Computed values

formula & space group & system & measured & theory & remark & result \\
\hline
monoclinic Ge4SSe3 & Pm, No. 6 & - & GeS0.25Se0.75 (alloy, Pnma): band gap 1.27 eV (nanostructure, diffuse reflectance) & GW (G0W0 from PBE) & - & theoretical energy band gap 1.3 eV \\
cubic GaN4Sb3 & P-43m, No. 215 & - & - & DFT (LDA) & without LO-TO splitting & ω_max(Γ) 455 cm^-1 \\
tetragonal Mn3NPd & P-4m2, No. 115 & - & - & DFT-PBEsol & - & net magnetic moment μ 0.0 Bohr magnetons per atom \\
tetragonal CdHgSe2 & P-4m2, No. 115 & - & - & DFT-PBE & - & frequency of the lowest Γ-point optical mode (negative values denote imaginary frequencies) 27.73 cm^-1 \\
monoclinic SSe4Sn2Zn3 & Cm, No. 8 & - & - & DFT-r2SCAN & - & mean density of states in a window of roughly ±0.2 eV centred on E_F 0.072 states/eV per atom \\
trigonal MgN2Si & P3m1, No. 156 & - & MgN2Si (wurtzite-type superstructure, orthorhombic, Pna21): band gap 5.6 eV (powder, X-ray absorption and emission spectroscopy) & DFT (LDA) & - & theoretical energy band gap 1.8 eV \\
D023 HfAl3 & I4/mmm & - & - & DFT (LDA) & - & mean density of states in a window of roughly ±0.2 eV centred on E_F 0.289 states/eV per atom \\
anatase O2Ti & - & (001)-plane biaxial strain: +1.5% & - & optB88-vdW & - & strain energy per atom 4.375 meV per atom; mean in-plane normal stress in the tension-positive convention 4.287 GPa \\
monoclinic Ge2Ni3PdSi2 & Pm, No. 6 & - & - & LAK & doubtful: it includes the strain energy of another functional's geometry & formation enthalpy -0.2 eV atom⁻¹ \\
GaAl2N2P & P21 & +1% uniaxial strain along [100] & - & DFT-PBE & - & electron effective mass m* 0.23 mₑ \\
rhombohedral AlGaIn2O6 & R3, No. 146 & sheared by +4.5% between the [11-20] and [1-100] axes & - & PBE0@PBE & - & theoretical smallest direct gap 4.564 eV \\
orthorhombic F4InNi & Pbcn, No. 60 & - & - & PBE+U & - & average volume per atom 14 A^3/atom \\